Relaxed structures from a DFT study of Sr on Si's site in Si2CN4 (Aea2)

They can include metastable forms and reference structures, such as a clean host or a free molecule. Learned potentials proposed many of the starting structures, and made any amorphous part.

A periodic cell (C24N96Si47Sr, charge -2), relaxed in r2SCAN:
168
Lattice="0 -13.9259 0 0 0 -14.5487 10.9346 -6.963 -7.2743" pbc="T T T"
N 10.835 -8.153 -21.623
N 10.151 -17.082 -21.031
C 10.884 -7.538 -20.504
Si 7.654 -18.1 -19.412
Si 10.387 -16.793 -19.429
Si 8.714 -9.811 -19.404
C 8.084 -7.027 -19.165
N 7.902 -5.837 -19.182
C 10.898 -13.959 -19.083
N 8.209 -8.228 -19.101
N 10.7 -15.143 -19.027
N 7.532 -10.83 -18.658
N 10.242 -10.138 -18.664
N 8.879 -17.196 -18.612
Si 8.725 -16.802 -16.968
Si 7.676 -11.155 -16.976
Si 4.923 -9.823 -16.962
Si 10.395 -9.762 -16.991
Si 5.982 -4.176 -16.977
N 8.322 -15.174 -16.702
C 8.188 -13.977 -16.723
N 8.047 -12.778 -16.679
N 5.291 -8.19 -16.689
N 10.727 -8.14 -16.692
C 5.445 -6.997 -16.734
N 5.596 -5.799 -16.721
N 7.492 -17.756 -16.216
N 10.245 -17.128 -16.221
N 6.166 -10.781 -16.231
N 3.428 -10.217 -16.232
N 8.889 -10.168 -16.237
N 4.766 -3.21 -16.223
Si 10.39 -16.756 -14.556
Sr 0.221 -12.249 -14.593
Si 8.732 -9.798 -14.565
Si 7.644 -18.086 -14.542
Si 4.903 -16.763 -14.55
Si 6.006 -11.109 -14.546
Si 3.213 -9.937 -14.522
Si 2.192 -4.237 -14.547
N 5.246 -15.125 -14.301
N 10.724 -15.111 -14.309
C 5.44 -13.933 -14.316
C 10.901 -13.92 -14.335
N 5.638 -12.745 -14.276
N 2.798 -8.271 -14.306
N 8.336 -8.174 -14.309
C 2.69 -7.073 -14.334
C 8.17 -6.981 -14.311
N 2.595 -5.859 -14.309
N 7.997 -5.79 -14.248
N 6.135 -17.709 -13.794
N 8.868 -17.119 -13.818
N 2.212 -11.01 -13.755
N 7.536 -10.777 -13.806
N 4.832 -10.095 -13.827
N 10.25 -10.127 -13.809
N 0.669 -3.875 -13.808
N 3.395 -3.224 -13.804
N 0.002 -13.717 -12.337
Si 8.716 -16.734 -12.146
Si 2.249 -11.142 -12.11
Si 7.679 -11.1 -12.124
Si 4.937 -9.768 -12.146
Si 10.408 -9.76 -12.132
Si 0.514 -4.189 -12.123
Si 5.983 -4.133 -12.116
Si 3.241 -2.803 -12.138
C 10.908 -20.858 -11.913
N 2.907 -15.103 -11.891
N 8.257 -15.118 -11.935
C 8.162 -13.918 -11.906
N 5.343 -8.144 -11.866
N 10.785 -8.135 -11.871
C 5.474 -6.948 -11.879
C 2.796 -13.904 -11.751
N 8.057 -12.718 -11.821
N 0.154 -5.797 -11.782
N 5.61 -5.75 -11.822
N 2.717 -12.717 -11.554
N 7.505 -17.709 -11.38
N 10.235 -17.025 -11.425
N 0.714 -10.748 -11.368
N 6.166 -10.733 -11.386
N 3.443 -10.095 -11.361
N 8.894 -10.122 -11.384
N 2.031 -3.782 -11.381
N 4.76 -3.165 -11.38
Si 7.662 -18.041 -9.695
Si 10.409 -16.761 -9.701
Si 4.917 -16.724 -9.709
Si 0.553 -11.111 -9.709
Si 6.011 -11.088 -9.711
Si 3.284 -9.758 -9.699
Si 8.74 -9.768 -9.705
Si 2.192 -4.126 -9.707
N 5.282 -15.096 -9.452
C 5.465 -13.905 -9.472
C 10.868 -13.913 -9.467
N 8.316 -8.144 -9.487
C 8.178 -6.948 -9.472
N 10.691 -15.098 -9.438
C 0.004 -13.914 -9.436
N 5.653 -12.716 -9.429
N 2.934 -8.125 -9.398
C 2.754 -6.935 -9.441
N 2.582 -5.74 -9.412
N 8.05 -5.749 -9.389
N 0.212 -12.731 -9.333
N 6.13 -17.696 -8.964
N 8.87 -17.099 -8.955
N 7.525 -10.737 -8.957
N 4.804 -10.122 -8.952
N 10.253 -10.112 -8.962
N 0.679 -3.768 -8.96
N 3.402 -3.146 -8.956
N 2.057 -10.708 -8.943
Si 8.735 -16.74 -7.254
Si 2.207 -11.078 -7.275
Si 7.687 -11.112 -7.282
Si 4.962 -9.775 -7.279
Si 10.43 -9.777 -7.275
Si 0.522 -4.138 -7.29
Si 5.97 -4.131 -7.288
Si 3.244 -2.8 -7.277
N 8.162 -15.132 -7.113
C 8.118 -13.932 -7.089
C 5.446 -6.954 -7.056
N 5.536 -5.752 -7.063
N 2.852 -15.106 -6.999
C 2.72 -13.906 -7.037
N 2.589 -12.71 -7.012
N 8.055 -12.725 -7.011
N 5.352 -8.155 -6.992
N 0.138 -5.762 -7.03
N 7.473 -17.734 -6.536
N 6.169 -10.753 -6.53
N 0.694 -10.719 -6.526
N 3.445 -10.118 -6.545
N 8.897 -10.147 -6.531
N 2.036 -3.788 -6.536
N 4.756 -3.161 -6.529
Si 6.009 -11.128 -4.859
Si 3.296 -9.802 -4.863
Si 2.185 -4.161 -4.861
Si 4.922 -16.763 -4.846
Si 0.532 -11.066 -4.835
N 5.273 -15.135 -4.564
C 5.433 -13.942 -4.62
N 0.089 -12.698 -4.624
N 5.581 -12.746 -4.615
N 2.895 -8.178 -4.576
C 2.714 -6.988 -4.622
N 2.528 -5.796 -4.613
N 2.113 -10.822 -4.178
N 6.137 -17.725 -4.1
N 4.812 -10.142 -4.108
N 0.681 -3.778 -4.108
N 3.412 -3.218 -4.101
Si 2.163 -11.115 -2.461
Si 0.513 -4.151 -2.428
Si 3.248 -2.858 -2.423
N 2.894 -15.156 -2.192
C 2.689 -13.966 -2.191
N 0.089 -5.749 -2.169
N 2.461 -12.785 -2.117
N 0.657 -10.801 -1.904
N 2.038 -3.833 -1.676

A periodic cell (C24N96Si47Sr, charge +2), relaxed in r2SCAN:
168
Lattice="0 -13.9259 0 0 0 -14.5487 10.9346 -6.963 -7.2743" pbc="T T T"
N 10.805 -8.05 -21.624
C 10.654 -6.975 -20.972
N 10.558 -19.747 -20.671
Si 7.686 -18.078 -19.479
Si 8.731 -9.775 -19.352
Si 10.626 -16.863 -19.309
C 8.132 -6.974 -19.165
N 7.795 -5.818 -19.246
N 10.884 -15.205 -19.101
N 8.437 -8.136 -19.042
N 9.014 -17.213 -18.778
N 7.498 -10.741 -18.624
N 10.239 -10.224 -18.635
Si 8.793 -16.793 -17.064
Si 7.628 -11.154 -16.957
Si 10.396 -9.876 -16.96
Si 4.917 -9.747 -16.952
Si 6.014 -4.115 -17.03
N 8.45 -15.151 -16.919
C 8.189 -13.975 -16.841
C 5.441 -6.933 -16.757
N 5.606 -5.741 -16.817
N 7.929 -12.803 -16.721
N 10.77 -8.257 -16.691
N 5.269 -8.124 -16.638
N 7.543 -17.717 -16.295
N 4.8 -3.156 -16.253
N 10.262 -17.166 -16.226
N 6.118 -10.737 -16.203
N 8.879 -10.23 -16.213
N 3.38 -10.127 -16.205
Si 7.679 -18.086 -14.611
Si 10.396 -16.777 -14.55
Si 4.952 -16.744 -14.577
Si 8.701 -9.805 -14.561
Si 3.247 -9.654 -14.576
Si 2.184 -4.049 -14.565
Si 5.944 -11.121 -14.536
C 8.207 -6.976 -14.37
N 10.796 -15.161 -14.302
N 5.387 -15.147 -14.263
C 10.925 -13.963 -14.305
C 5.493 -13.947 -14.31
N 5.606 -12.748 -14.289
N 8.341 -8.173 -14.331
N 3.003 -8.041 -14.291
C 2.758 -6.859 -14.342
N 8.079 -5.777 -14.345
N 2.538 -5.683 -14.331
N 6.141 -17.77 -13.866
N 8.858 -17.091 -13.841
N 7.455 -10.726 -13.784
N 4.654 -10.224 -13.757
N 10.221 -10.159 -13.808
N 0.673 -3.729 -13.803
N 3.435 -3.144 -13.805
N 0.622 -9.845 -13.66
N 1.793 -10.309 -13.553
N 2.71 -12.758 -12.317
Si 8.696 -16.7 -12.181
Si 10.388 -9.764 -12.15
Si 5.972 -4.189 -12.196
C 2.799 -13.949 -12.092
Si 7.654 -11.103 -12.122
Si 4.896 -9.823 -12.091
Si 0.533 -4.172 -12.15
Si 3.267 -2.838 -12.128
Si 2.225 -11.198 -12.004
N 10.71 -8.093 -11.951
N 0.216 -5.843 -11.971
C 10.847 -20.826 -11.868
N 2.907 -15.121 -11.858
N 8.153 -15.129 -11.887
C 8.11 -13.923 -11.902
N 8.047 -12.72 -11.851
N 5.213 -8.179 -11.882
C 0.087 -7.037 -11.925
C 5.404 -6.991 -11.905
N 5.594 -5.799 -11.854
N 7.502 -17.768 -11.474
N 10.207 -16.968 -11.408
N 8.886 -10.136 -11.377
N 2.048 -3.809 -11.386
N 4.796 -3.203 -11.377
N 6.15 -10.742 -11.346
N 3.427 -10.23 -11.281
N 0.761 -10.921 -11.204
Si 7.672 -18.1 -9.841
Si 4.896 -16.679 -9.723
Si 10.397 -16.644 -9.693
Si 6.004 -11.081 -9.668
Si 8.732 -9.809 -9.707
Si 2.202 -4.217 -9.717
Si 0.557 -11.246 -9.552
Si 3.24 -9.846 -9.608
N 5.118 -15.047 -9.483
C 5.399 -13.875 -9.461
N 8.288 -8.157 -9.523
C 2.686 -7.042 -9.46
C 8.024 -6.994 -9.536
N 2.565 -5.846 -9.504
N 10.555 -14.985 -9.391
C 10.843 -13.815 -9.421
N 5.672 -12.71 -9.372
N 2.803 -8.24 -9.366
N 7.921 -5.783 -9.43
C 0.004 -0.107 -9.35
N 0.179 -12.845 -9.218
N 8.837 -17.12 -9.047
N 3.452 -3.282 -8.953
N 6.306 -17.425 -8.854
N 7.52 -10.724 -8.92
N 4.787 -10.133 -8.907
N 10.244 -10.031 -8.937
N 0.696 -3.865 -8.948
Sr 10.64 -19.918 -8.794
N 2.081 -10.868 -8.845
Si 7.778 -16.617 -7.831
N 7.759 -15.045 -7.386
N 5.423 -5.809 -7.383
Si 0.504 -4.192 -7.266
Si 5.866 -4.226 -7.265
Si 3.21 -2.859 -7.292
C 7.913 -13.852 -7.215
Si 2.201 -11.17 -7.161
Si 7.676 -11.046 -7.235
Si 4.92 -9.811 -7.231
Si 10.397 -9.673 -7.239
C 5.364 -7.001 -7.17
N 2.824 -15.16 -7.113
C 2.704 -13.967 -6.985
N 8.082 -12.691 -6.976
N 5.304 -8.177 -6.952
N 0.119 -5.803 -6.972
N 2.582 -12.78 -6.8
N 7.42 -17.746 -6.599
N 0.648 -10.805 -6.488
N 6.154 -10.751 -6.493
N 3.413 -10.148 -6.489
N 8.877 -10.075 -6.497
N 2.016 -3.822 -6.519
N 4.721 -3.21 -6.531
Si 4.93 -16.71 -4.874
Si 5.978 -11.081 -4.811
Si 0.486 -11.049 -4.79
Si 3.249 -9.76 -4.825
Si 2.191 -4.13 -4.833
N 5.252 -15.07 -4.72
C 5.419 -13.881 -4.638
N 2.845 -8.139 -4.577
C 2.688 -6.944 -4.574
N 5.579 -12.693 -4.513
N 2.53 -5.749 -4.512
N 0.018 -12.668 -4.356
N 6.203 -17.614 -4.143
N 2.054 -10.766 -4.116
N 4.77 -10.088 -4.078
N 0.685 -3.708 -4.091
N 3.427 -3.156 -4.113
Si 2.104 -11.029 -2.406
Si 0.527 -4.054 -2.412
Si 3.299 -2.764 -2.449
N 3.026 -15.024 -2.23
C 2.723 -13.863 -2.173
N 0.17 -5.673 -2.11
N 2.335 -12.716 -2.041
N 0.603 -10.704 -1.795
N 2.039 -3.655 -1.679

A periodic cell (C24N96Si47Sr, charge +4), relaxed in r2SCAN with forces of up to 0.10 eV/Å left:
168
Lattice="0 -13.9259 0 0 0 -14.5487 10.9346 -6.963 -7.2743" pbc="T T T"
N 10.39 -17.001 -21.237
Si 7.729 -17.977 -19.372
Si 10.573 -16.831 -19.382
Si 8.792 -9.73 -19.329
N 8.154 -5.71 -19.145
N 8.46 -8.086 -18.879
C 8.29 -6.892 -18.896
N 8.985 -17.046 -18.695
N 7.526 -10.701 -18.696
N 6.19 -17.716 -18.648
N 10.285 -10.209 -18.642
Si 8.77 -16.751 -16.975
Si 7.707 -11.141 -17.024
Si 4.962 -9.852 -17.026
Si 6.017 -4.142 -16.968
Si 10.477 -9.893 -16.948
C 8.185 -13.966 -16.792
N 8.023 -12.775 -16.835
N 8.335 -15.158 -16.7
N 10.916 -8.28 -16.687
N 5.614 -5.874 -16.708
C 10.89 -7.075 -16.639
N 10.845 -19.794 -16.55
C 5.337 -6.999 -16.439
N 7.555 -17.785 -16.261
N 6.187 -10.764 -16.267
N 8.924 -10.201 -16.254
N 10.259 -17.123 -16.213
N 3.451 -10.071 -16.213
N 5.028 -8.198 -16.167
N 4.809 -3.182 -16.21
Si 3.914 -9.074 -14.9
N 0.53 -10.412 -14.657
Si 7.723 -18.121 -14.56
Si 6.027 -11.142 -14.57
Si 8.75 -9.823 -14.583
Si 2.183 -3.989 -14.582
Si 4.996 -16.77 -14.512
Si 10.426 -16.75 -14.531
N 8.302 -8.208 -14.365
N 2.386 -5.674 -14.42
N 10.809 -15.136 -14.288
C 5.471 -13.941 -14.294
N 5.531 -12.73 -14.285
C 8.229 -7.005 -14.347
C 2.623 -6.835 -14.325
N 8.134 -5.804 -14.282
N 5.394 -15.145 -14.248
N 2.832 -8.039 -14.19
N 0.04 -0.79 -14.098
N 4.851 -10.047 -13.87
N 6.181 -17.819 -13.818
N 8.893 -17.098 -13.81
N 7.546 -10.809 -13.83
N 10.273 -10.128 -13.831
N 0.696 -3.611 -13.788
N 3.47 -3.209 -13.776
C 0.813 -13.821 -13.654
N 1.46 -12.867 -13.275
Si 8.705 -16.698 -12.156
Si 10.4 -9.682 -12.179
Si 0.534 -4.216 -12.165
Si 7.684 -11.096 -12.135
Si 4.809 -9.924 -12.145
N 0.089 -5.864 -12.122
Si 6.05 -4.318 -12.142
Si 3.299 -3.037 -12.077
N 10.669 -8.028 -11.98
C 0.113 -7.067 -12.031
C 10.871 -20.774 -11.857
N 8.275 -15.1 -11.87
C 8.195 -13.894 -11.874
Si 2.087 -11.838 -11.873
N 0.142 -8.278 -11.92
N 5.812 -5.985 -11.884
N 8.118 -12.694 -11.805
N 4.971 -8.259 -11.769
C 5.39 -7.124 -11.849
N 2.904 -15.367 -11.691
N 3.31 -10.567 -11.507
N 7.54 -17.735 -11.405
N 0.637 -11.042 -11.354
N 6.137 -10.786 -11.405
N 8.892 -10.07 -11.395
N 2.062 -4.024 -11.387
N 4.812 -3.4 -11.364
N 10.233 -16.971 -11.341
C 2.757 -14.261 -11.269
N 2.592 -13.115 -10.869
Si 3.169 -10.035 -9.807
Si 7.713 -17.95 -9.732
Si 4.943 -16.838 -9.719
Si 10.3 -16.418 -9.731
Si 6.032 -11.177 -9.719
Si 8.733 -9.663 -9.744
N 2.773 -8.392 -9.681
C 8.26 -6.807 -9.659
Si 2.23 -4.363 -9.687
Si 0.448 -11.265 -9.616
N 8.227 -8.009 -9.551
C 2.684 -7.194 -9.575
N 5.286 -15.186 -9.537
N 10.717 -14.826 -9.466
C 5.571 -14.01 -9.498
C 10.857 -13.62 -9.446
N 5.879 -12.841 -9.411
N 2.6 -5.994 -9.42
N 8.329 -5.614 -9.404
N 8.82 -16.856 -8.975
N 7.531 -10.617 -8.963
N 4.706 -10.304 -9.004
N 3.45 -3.347 -8.96
N 6.204 -17.755 -8.944
N 1.986 -10.92 -8.914
N 10.27 -9.783 -8.914
N 0.72 -3.95 -8.939
Si 4.842 -9.827 -7.352
Si 8.712 -16.526 -7.305
Si 7.739 -10.897 -7.283
Si 6.075 -4.173 -7.276
Si 3.301 -2.894 -7.302
Si 2.169 -11.205 -7.219
Si 10.523 -9.456 -7.211
N 5.091 -8.115 -7.235
C 5.478 -6.986 -7.153
Si 0.558 -4.195 -7.235
N 3.044 -15.169 -7.094
C 2.771 -13.996 -7.021
C 8.327 -13.706 -6.951
C 0.025 -6.979 -6.964
Sr 8.516 -6.781 -7.01
N 6.017 -5.885 -7.022
N 8.444 -14.919 -6.897
N 2.511 -12.824 -6.885
N 8.229 -12.503 -6.939
N 0.176 -5.788 -6.845
N 6.191 -10.595 -6.565
N 7.64 -17.684 -6.538
N 0.682 -10.759 -6.453
N 3.394 -10.201 -6.487
N 8.903 -9.746 -6.534
N 2.074 -3.795 -6.499
N 4.823 -3.286 -6.522
Si 4.975 -16.714 -4.874
Si 6.011 -11.055 -4.915
Si 0.513 -11.038 -4.762
Si 3.223 -9.722 -4.826
Si 2.215 -4.061 -4.805
N 5.441 -15.093 -4.713
C 5.516 -13.886 -4.727
N 5.601 -12.679 -4.699
N 2.922 -8.072 -4.628
C 2.722 -6.88 -4.57
N 0.112 -12.63 -4.384
N 2.545 -5.691 -4.443
N 4.81 -10.045 -4.14
N 0.708 -3.598 -4.085
N 3.466 -3.08 -4.092
N 2 -10.632 -3.945
Si 0.521 -3.86 -2.406
Si 3.334 -2.657 -2.427
Si 2.148 -10.993 -2.253
N 3.087 -14.909 -2.183
C 2.679 -13.776 -2.086
N 0.058 -5.467 -2.079
N 2.261 -12.642 -1.931
N 2.046 -3.536 -1.671
N 0.6 -10.343 -1.424

A periodic cell (C24N96Si47Sr, charge +3, atomic moments summing to 0.7 μB), relaxed in r2SCAN with forces of up to 0.11 eV/Å left:
168
Lattice="0 -13.9259 0 0 0 -14.5487 10.9346 -6.963 -7.2743" pbc="T T T"
N 10.317 -17.011 -21.17
N 8.34 -5.742 -19.52
Si 7.739 -18.048 -19.434
Si 10.529 -16.816 -19.378
Si 8.771 -9.713 -19.336
C 8.37 -6.918 -19.186
N 8.458 -8.079 -18.884
N 6.195 -17.813 -18.661
N 8.952 -17.094 -18.681
N 7.522 -10.708 -18.681
N 10.271 -10.201 -18.631
Si 8.733 -16.781 -16.979
Si 7.701 -11.161 -17.019
Si 4.95 -9.907 -17.018
Si 6.013 -4.201 -16.972
Si 10.456 -9.882 -16.942
C 8.162 -13.991 -16.793
N 8.037 -12.794 -16.829
N 8.271 -15.189 -16.705
N 10.888 -8.268 -16.668
N 5.6 -5.927 -16.694
C 10.874 -7.063 -16.623
N 10.851 -19.782 -16.53
C 5.32 -7.053 -16.436
N 6.178 -10.809 -16.25
N 7.537 -17.826 -16.244
N 10.231 -17.124 -16.207
N 8.908 -10.211 -16.24
N 3.44 -10.133 -16.202
N 5.006 -8.25 -16.168
N 4.806 -3.225 -16.211
Si 3.89 -9.12 -14.896
Si 6.022 -11.168 -14.552
N 0.619 -10.326 -14.601
Si 8.736 -9.842 -14.568
Si 2.169 -4.003 -14.573
Si 7.707 -18.145 -14.543
Si 4.991 -16.797 -14.514
Si 10.398 -16.752 -14.527
N 2.404 -5.684 -14.411
N 5.399 -15.171 -14.267
N 10.753 -15.13 -14.284
C 5.468 -13.967 -14.295
N 5.521 -12.756 -14.265
N 8.283 -8.231 -14.336
C 8.211 -7.028 -14.322
C 2.636 -6.847 -14.322
N 8.116 -5.827 -14.257
N 2.846 -8.05 -14.188
N 0.171 -0.864 -14.062
N 4.84 -10.076 -13.856
N 6.168 -17.836 -13.8
N 8.877 -17.124 -13.795
N 7.541 -10.835 -13.808
N 10.262 -10.136 -13.819
N 0.682 -3.637 -13.786
N 3.457 -3.203 -13.777
C 0.936 -13.936 -13.565
N 1.486 -12.889 -13.238
Si 10.389 -9.696 -12.166
Si 0.516 -4.214 -12.154
Si 8.695 -16.717 -12.139
Si 7.674 -11.113 -12.11
Si 4.809 -9.928 -12.134
N 0.09 -5.859 -12.081
Si 6.037 -4.314 -12.119
Si 3.287 -3.022 -12.077
N 10.663 -8.04 -11.973
C 0.086 -7.061 -11.966
C 10.841 -20.781 -11.863
N 8.23 -15.121 -11.878
C 8.169 -13.915 -11.867
N 5.771 -5.975 -11.857
N 8.104 -12.714 -11.788
Si 2.084 -11.821 -11.833
N 0.086 -8.267 -11.819
N 4.972 -8.263 -11.775
C 5.373 -7.122 -11.838
N 2.899 -15.342 -11.705
N 3.307 -10.557 -11.487
N 7.533 -17.754 -11.384
N 6.129 -10.785 -11.387
N 8.891 -10.097 -11.381
N 2.048 -3.999 -11.38
N 4.799 -3.377 -11.363
N 10.227 -16.968 -11.336
N 0.621 -11.033 -11.349
C 2.76 -14.248 -11.248
N 2.592 -13.107 -10.835
Si 3.169 -10.01 -9.789
Si 7.684 -17.955 -9.701
Si 4.92 -16.81 -9.716
Si 10.327 -16.44 -9.708
Si 6.022 -11.154 -9.693
Si 8.717 -9.648 -9.733
N 2.777 -8.365 -9.686
Si 2.218 -4.335 -9.68
Si 0.432 -11.25 -9.613
N 8.206 -8.009 -9.631
C 2.681 -7.169 -9.572
N 5.236 -15.151 -9.548
N 10.645 -14.813 -9.471
C 5.542 -13.981 -9.489
C 8.182 -6.821 -9.543
C 10.815 -13.614 -9.441
N 5.864 -12.818 -9.385
N 2.583 -5.97 -9.417
N 8.249 -5.615 -9.312
N 7.52 -10.601 -8.952
N 4.698 -10.276 -8.987
N 3.426 -3.31 -8.953
N 6.176 -17.71 -8.946
N 8.842 -16.897 -8.944
N 1.97 -10.89 -8.911
N 10.264 -9.764 -8.912
N 0.707 -3.932 -8.931
Sr 9.949 -19.441 -7.433
Si 8.706 -16.484 -7.281
Si 7.728 -10.876 -7.269
Si 4.857 -9.776 -7.332
Si 6.052 -4.148 -7.279
Si 3.285 -2.87 -7.288
Si 2.166 -11.173 -7.217
Si 10.488 -9.483 -7.196
N 5.145 -8.105 -7.215
Si 0.553 -4.191 -7.229
N 2.974 -15.15 -7.092
C 5.495 -6.956 -7.127
C 2.747 -13.968 -7.017
C 8.303 -13.674 -6.966
C 0.001 -6.977 -6.964
N 5.877 -5.81 -6.997
N 8.404 -14.885 -6.922
N 2.527 -12.787 -6.879
N 8.221 -12.475 -6.944
N 0.179 -5.79 -6.85
N 7.59 -17.6 -6.554
N 6.175 -10.614 -6.556
N 0.669 -10.749 -6.458
N 3.387 -10.167 -6.489
N 8.913 -9.805 -6.516
N 2.065 -3.789 -6.488
N 4.81 -3.23 -6.522
Si 4.996 -16.749 -4.862
Si 6.017 -11.082 -4.911
Si 0.496 -11.039 -4.767
Si 3.221 -9.742 -4.814
Si 2.214 -4.073 -4.798
C 5.546 -13.928 -4.683
N 5.623 -12.719 -4.692
N 5.478 -15.136 -4.623
N 2.92 -8.094 -4.562
C 2.721 -6.899 -4.546
N 0.061 -12.631 -4.399
N 2.535 -5.708 -4.449
N 4.798 -10.096 -4.13
N 0.711 -3.594 -4.077
N 3.476 -3.102 -4.086
N 1.996 -10.674 -3.961
Si 0.507 -3.861 -2.397
Si 3.333 -2.681 -2.424
Si 2.097 -11.008 -2.254
N 3.09 -14.924 -2.175
C 2.647 -13.803 -2.081
N 0.037 -5.461 -2.068
N 2.173 -12.686 -1.923
N 2.036 -3.54 -1.662
N 0.582 -10.404 -1.475

A periodic cell (C12N48Si23Sr, charge -2), relaxed in r2SCAN with forces of up to 0.22 eV/Å left:
84
Lattice="10.9346 0 0 5.4673 -6.963 -7.2743 5.4673 6.963 -7.2743" pbc="T T T"
C 16.436 0.066 -14.337
N 13.895 -1.111 -11.908
C 13.653 0.069 -11.865
N 19.285 -1.204 -11.822
C 19.104 -0.008 -11.805
N 13.371 1.238 -11.776
N 18.9 1.177 -11.686
Si 7.715 -4.095 -9.735
Si 13.182 -4.123 -9.739
Si 10.46 -2.78 -9.727
Si 15.941 -2.833 -9.705
Si 16.988 2.831 -9.703
Si 11.525 2.877 -9.739
Si 8.785 4.156 -9.702
Si 14.262 4.155 -9.692
N 10.847 -1.145 -9.491
C 10.974 0.053 -9.516
N 11.091 1.254 -9.489
N 16.169 -1.157 -9.425
C 16.394 0.022 -9.448
N 16.598 1.217 -9.41
N 17.143 -3.808 -9.168
N 11.678 -3.747 -8.972
N 14.423 -3.247 -8.964
N 8.962 -3.149 -8.979
N 13.039 3.175 -8.957
N 10.311 3.831 -8.957
N 15.781 3.811 -8.957
N 7.571 3.195 -8.946
Sr 5.893 -5.192 -7.279
Si 11.524 -4.077 -7.28
Si 8.781 -2.825 -7.278
Si 14.258 -2.831 -7.277
Si 7.742 2.845 -7.276
Si 13.188 2.816 -7.277
Si 10.475 4.198 -7.288
Si 15.939 4.177 -7.282
N 13.661 -1.211 -7.224
N 8.411 -1.157 -7.105
C 8.28 0.035 -7.072
C 13.602 -0.016 -7.131
N 14.547 -6.376 -7.033
N 11.042 -5.694 -7.037
N 8.162 1.239 -6.98
N 13.522 1.188 -6.993
N 5.336 5.807 -6.952
N 10.87 5.825 -7.034
C 15.298 6.63 -6.997
N 10.372 -3.031 -6.559
N 6.221 3.199 -6.553
N 8.942 3.868 -6.563
N 7.74 -3.831 -6.494
N 13.024 -3.797 -6.506
N 15.694 -3.073 -6.508
N 11.676 3.218 -6.535
N 14.416 3.788 -6.55
Si 7.737 -4.044 -4.871
Si 4.946 -2.759 -4.908
Si 10.475 -2.764 -4.862
Si 6.076 2.865 -4.877
Si 8.793 4.226 -4.885
Si 14.264 4.155 -4.877
Si 13.186 -4.151 -4.835
Si 11.522 2.875 -4.843
C 5.471 0.061 -4.586
C 10.957 0.059 -4.6
N 5.694 1.25 -4.611
N 11.061 1.259 -4.61
N 5.234 -1.115 -4.492
N 10.837 -1.14 -4.521
N 13.105 3.107 -4.18
N 10.304 3.891 -4.156
N 6.209 -3.668 -4.119
N 11.669 -3.749 -4.1
N 3.474 -3.201 -4.073
N 8.987 -3.157 -4.077
N 7.574 3.266 -4.129
N 4.858 3.835 -4.137
N 7.964 1.167 -2.446
C 8.174 -0.009 -2.32
N 2.945 -1.169 -2.194
N 8.365 -1.194 -2.18
C 2.777 0.023 -2.163
N 2.575 1.212 -2.046

A periodic cell (C12N48Si23Sr, charge +4), relaxed in HSE06 with forces of up to 0.18 eV/Å left:
84
Lattice="10.9346 0 0 5.4673 -6.963 -7.2743 5.4673 6.963 -7.2743" pbc="T T T"
C 16.515 0.004 -14.306
C 11.764 0.034 -13.689
N 12.317 1.033 -13.278
N 19.081 1.293 -11.95
Si 13.036 2.132 -11.919
C 19.171 0.098 -11.753
N 13.783 -1.395 -11.745
N 19.355 -1.084 -11.669
N 11.579 2.914 -11.382
C 13.7 -0.283 -11.344
N 13.59 0.865 -10.944
Si 14.144 4.038 -9.859
Si 13.163 -4.241 -9.796
Si 10.456 -2.945 -9.78
Si 15.774 -2.637 -9.785
Si 8.801 4.291 -9.772
Si 11.438 2.746 -9.651
Si 16.924 2.995 -9.741
Si 7.641 -4.083 -9.573
N 16.106 -1.016 -9.588
C 16.347 0.172 -9.551
N 16.591 1.339 -9.481
N 11.047 1.037 -9.3
C 10.815 -0.101 -9.12
N 11.665 -3.884 -9.017
N 8.941 -3.169 -8.982
N 14.317 -3.168 -9.032
N 12.967 3.157 -8.959
N 7.518 3.384 -9.032
N 10.257 3.774 -8.966
N 15.68 3.984 -8.991
N 10.535 -1.318 -8.912
N 17.031 -3.43 -8.714
Si 9.393 -2.139 -7.689
N 6.021 -3.472 -7.424
Si 14.196 -2.657 -7.4
Si 7.654 2.94 -7.378
Si 11.555 -4.161 -7.312
Si 13.224 2.944 -7.264
Si 10.443 4.15 -7.279
Si 15.939 4.409 -7.282
N 7.888 1.261 -7.178
Sr 14.555 -6.088 -7.078
N 13.916 -1.053 -7.084
C 8.114 0.104 -7.098
N 10.738 5.818 -7.061
N 8.319 -1.099 -6.983
C 13.816 0.154 -7.034
N 11.439 -5.809 -6.949
N 13.717 1.341 -6.941
N 5.556 6.105 -6.898
N 15.869 -3.127 -6.745
N 13.124 -3.757 -6.59
N 10.342 -3.119 -6.644
N 6.156 3.314 -6.601
N 8.93 3.756 -6.556
N 11.691 3.221 -6.508
N 14.368 4.074 -6.532
Si 5.98 2.764 -4.975
Si 13.163 -4.002 -4.855
Si 5.097 -2.871 -4.895
Si 10.278 -2.871 -4.939
Si 8.749 3.978 -4.875
C 5.56 -0.07 -4.786
N 5.527 1.131 -4.796
Si 11.518 2.741 -4.847
Si 14.19 4.226 -4.793
N 5.607 -1.279 -4.74
C 10.814 -0.059 -4.668
N 11.19 1.087 -4.673
N 10.415 -1.197 -4.635
N 11.63 -3.663 -4.166
N 8.804 -3.525 -4.247
N 3.516 -3.066 -4.194
N 7.514 2.988 -4.196
N 4.833 3.815 -4.167
N 10.261 3.67 -4.087
N 12.97 3.235 -4.005
N 8.175 -1.26 -2.569
C 8.152 -0.083 -2.442
N 3.066 -1.008 -2.27
C 2.652 0.11 -2.157
N 8.188 1.114 -2.145
N 2.219 1.232 -1.988
